{"compound": "K2Ag2F9", "space_group": "C2/m", "method": "r2SCAN", "average volume per atom [Å³/atom]": 17.4}
{"compound": "LaCeTeF4", "space_group": "R3m, #160", "method": "r²SCAN+U", "E_form [eV/atom]": -3.89}
{"compound": "TlW6Br9Cl4", "space_group": "Imm2, #44", "method": "r2SCAN", "r2SCAN high-frequency relative permittivity": 4.47}
{"compound": "Mn2PN3", "space_group": "P31, #144", "method": "r²SCAN+rVV10", "theoretical E_g^dir [eV]": 1.71}
{"compound": "Ga2Al4O9", "space_group": "P-3c1", "method": "r2SCAN", "energy above the convex hull of competing phases [meV per atom]": 12}
{"compound": "Rb4N5(N3)I2", "space_group": "Amm2, #38", "method": "r²SCAN+rVV10", "E_form [eV/atom]": -0.56}
{"compound": "AgCuS", "space_group": "Cmc21", "method": "r2SCAN", "crystal density [g cm⁻³]": 6.14, "energy above the convex hull of competing phases [meV per atom]": 27, "crystal binding energy relative to isolated atoms [eV/atom]": 3.40, "expt.": "AgCuS (stromeyerite, Cmcm): density 6.26 g/cm³ (calculated from X-ray cell)"}
{"compound": "TaON", "space_group": "Pca21, #29", "system": "spin-paired calculation", "method": "PBE", "theoretical E_g^dir [eV]": 1.82, "expt.": "TaON (C2/m): smallest direct gap 2.59 eV (powder, optical)"}